Within PBE0@PBE, O6Pb2SeTe in Pm (uniaxial ε_[010] = -3%, ε_⊥ = 0) is found to have a theoretical band gap of 4.1 eV.
Within GGA-PBEsol, ilmenite-type manganese metagermanate in R-3 (P = 10 GPa) is found to have a mean atomic volume of 10 Å^3/atom. Experiment gives MnGeO3 (Pbca) at ambient pressure a volume of 12.07 Å³/atom (diffraction).
GaIn3SSe3 in P3m1 ((0001) biaxial strain, ε = -1.5%) was studied in PBE+D4, where its effective mass of electrons equals 0.11 m_0.
Within GGA-PBEsol, ordered Ge0.25Si0.75O2 in Cmmm ((001) biaxial strain, ε = +1.6%) is found to have a directionally averaged hole effective mass (harmonic mean) of 1.301 m_0, a strain energy E_s of 5.838 meV/atom and a ⟨σ_∥⟩ (tension positive) of 6.808 GPa.
Within GGA-PBEsol, Hg3MgS8Zn4 in Pm is found to have a theoretical band gap of 0.7 eV.
orthorhombic nickel germanide in Pnma ((001) biaxial strain, ε = -0.75%) was studied in GGA-PBE, where its near-Fermi-level density of states (DOS, window half-width ≈ 0.2 eV) equals 0.335 states/eV per atom, its strain energy E_s equals 1.114 meV/atom and its ⟨σ_∥⟩ (tension positive) equals -1.675 GPa.
Within DFT-LDA, ordered Nb0.5Ta0.5C in R-3m is found to have a DOS at E_F of 0.344 states/eV per atom and a mean magnitude of the group velocity on the Fermi surface of 8.112 10⁵ m/s.
palladium thiophosphate (Pd3P2S8) in P-3m1 was studied in rev-vdW-DF2, where its directionally averaged hole effective mass (harmonic mean) equals 1.250 m_0.